Simulation summary

[CHGNet 0.3.0 (machine-learned potential)] orthorhombic ordered Sn0.5Ge0.5O2 in Cmmm, #65, +1.5% uniaxial strain along [100], other dimensions held (remark: without LO-TO splitting): top optical phonon = 689 cm-1
[DFT (PBEsol)] behierite (BTaO4) (remark: without LO-TO splitting): top optical phonon = 985 cm-1
[DFT (LDA)] ilmenite-type MgGeO3 in R-3 (remark: without LO-TO splitting): top optical phonon = 706 cm-1; vs measured: highest zone-centre phonon = 719 cm⁻¹ (powder, 293 K, Raman spectroscopy)
[DFT (PBE)] tetragonal W2Al in P4_2/mnm, #136 (remark: without LO-TO splitting): top optical phonon = 457 cm-1
[MACE-MPA-0+D3(BJ) (machine-learned potential)] PbSiAs2 in R3m, -1.5% biaxial strain in the (0001) plane (remark: without LO-TO splitting): top optical phonon = 372 cm-1
[MACE-MPA-0+D3(BJ) (machine-learned potential)] tetragonal Li2TaPO6 in P4/m, #83, at 2 GPa (remark: without LO-TO splitting): top optical phonon = 917 cm-1
[DFT (PBE)] rhombohedral LaNaO2 in R-3m, #166, on the lattice of LaCuO2 (remark: without LO-TO splitting): top optical phonon = 693 cm-1
[MACE-MPA-0+D3(BJ) (machine-learned potential)] tetragonal PbAl2ZrO6 in P4/mmm, #123 (remark: without LO-TO splitting): top optical phonon = 850 cm-1
[DFT (PBE)] hcp Cu in P63/mmc, +1.2% biaxial strain in the (11-20) plane (remark: without LO-TO splitting): top optical phonon = 240 cm-1
[Tersoff (force field)] zinc-blende GaN in F-43m, +2.4% biaxial strain in the (110) plane, other dimensions held (remark: without LO-TO splitting): top optical phonon = 739 cm-1; vs measured: unstrained GaN (F-43m): highest zone-centre phonon = 552 cm⁻¹
[SevenNet-l3i5 (machine-learned potential)] CuTa3O8 in Pmmn (remark: without LO-TO splitting): top optical phonon = 941 cm-1
[DFT (PBE)] hexagonal ordered Sn0.5Ge0.5 in P6_3mc, #186 (remark: without LO-TO splitting): top optical phonon = 222 cm-1
[DFT (LDA)] tetragonal In2AsBi in P-4m2, #115 (remark: without LO-TO splitting): top optical phonon = 154 cm-1
[DFT (PBE)] trigonal ScCu2GaO4 in P-3m1, #164, -1.5% biaxial strain in the (0001) plane (remark: without LO-TO splitting): top optical phonon = 718 cm-1
[DFT (PBEsol)] tetragonal zirconium disulfide (ZrS2) in P4_2/nmc, #137 (remark: without LO-TO splitting): top optical phonon = 369 cm-1; vs measured: ZrS2 (1T trigonal, P-3m1): highest zone-centre phonon = 334 cm⁻¹ (300 K, micro-Raman spectroscopy)
[PET-OMAD-S (machine-learned potential)] ZrSSe, atomically thin sheet (remark: without LO-TO splitting): top optical phonon = 322 cm-1
[r2SCAN+D4] In2PAs in I-42d (remark: without LO-TO splitting): top optical phonon = 324 cm-1
[PET-OMAD-S (machine-learned potential)] orthorhombic ordered Zr0.5Ti0.5H in Pmmm, #47 (remark: without LO-TO splitting): top optical phonon = 1363 cm-1
[MACE-MPA-0+D3(BJ) (machine-learned potential)] orthorhombic KScTi2O6 in Amm2, #38 (remark: without LO-TO splitting): top optical phonon = 814 cm-1
[PET-OMat-S (machine-learned potential)] Ta5Mo3 in R32 (remark: without LO-TO splitting): top optical phonon = 243 cm-1
[rigid-ion Morse (force field)] orthorhombic barium metasilicate (BaSiO3) in Amm2, #38 (remark: without LO-TO splitting): top optical phonon = 853 cm-1
[AM05] ReO3-type tungsten trioxide, -1% biaxial strain in the (001) plane (remark: without LO-TO splitting): top optical phonon = 616 cm-1
[PET-OMat-S (machine-learned potential)] tetragonal Mg2PdZn in P4/mmm, #123, +1% uniaxial strain along [001], other dimensions held (remark: without LO-TO splitting): top optical phonon = 270 cm-1
[Tersoff (force field)] monoclinic ordered Ge0.125Si0.875 in Pm, #6, -1.2% uniaxial strain along [001] (remark: without LO-TO splitting): top optical phonon = 536 cm-1
[rev-vdW-DF2] orthorhombic boron nitride (BN) in Fmm2, #42, -1% uniaxial strain along [001] (remark: without LO-TO splitting): top optical phonon = 1370 cm-1; vs measured: unstrained BN (hexagonal, P63/mmc): highest zone-centre phonon = 1370 cm⁻¹ (Lorentz oscillator parameters from literature infrared data)
[DFT (PBEsol)] Sc2GaAlO6 in R3 (remark: without LO-TO splitting): top optical phonon = 664 cm-1
[MACE-MPA-0 (machine-learned potential)] trigonal ScAu2CrO4 in P-3m1, #164 (remark: without LO-TO splitting): top optical phonon = 628 cm-1
[PBE+D3(BJ)] monoclinic HfSSe in C2/m, #12 (remark: without LO-TO splitting): top optical phonon = 309 cm-1
[MACE-MPA-0 (machine-learned potential)] TaMo3 in Pm-3m (remark: without LO-TO splitting): top optical phonon = 191 cm-1
[DFT (PBEsol)] tetragonal ordered InP0.25Sb0.75 in P-4m2, #115, on the lattice of In4AsSb3 (remark: without LO-TO splitting): top optical phonon = 262 cm-1
[CHGNet 0.3.0 (machine-learned potential)] Nowotny–Juza lithium zinc nitride, +1.6% biaxial strain in the (110) plane, other dimensions held (remark: without LO-TO splitting): top optical phonon = 336 cm-1
[DFT (r2SCAN)] tetragonal ordered Zr0.5Ti0.5N in P4/mmm, #123 (remark: without LO-TO splitting): top optical phonon = 565 cm-1